DFT results

Crystal  Symmetry  Case  Theory  Average volume per atom [Å^3/atom]  expt.
1T-TiSe2  P-3m1  +1% biaxial strain in the (0001) plane  PBE+D3(BJ)  20.8  unstrained TiSe2 (P-3m1): volume = 21.60 Å³/atom (diffraction)
Lu2Si3N4O3  P-421m, #113  -  r2SCAN meta-GGA  11.4  -
Ga3SbAs2  P3m1, #156  -  AM05  25.2  -
Mg2Bi intermetallic  P6/mmm, #191  -  DFT-LDA  25.1  -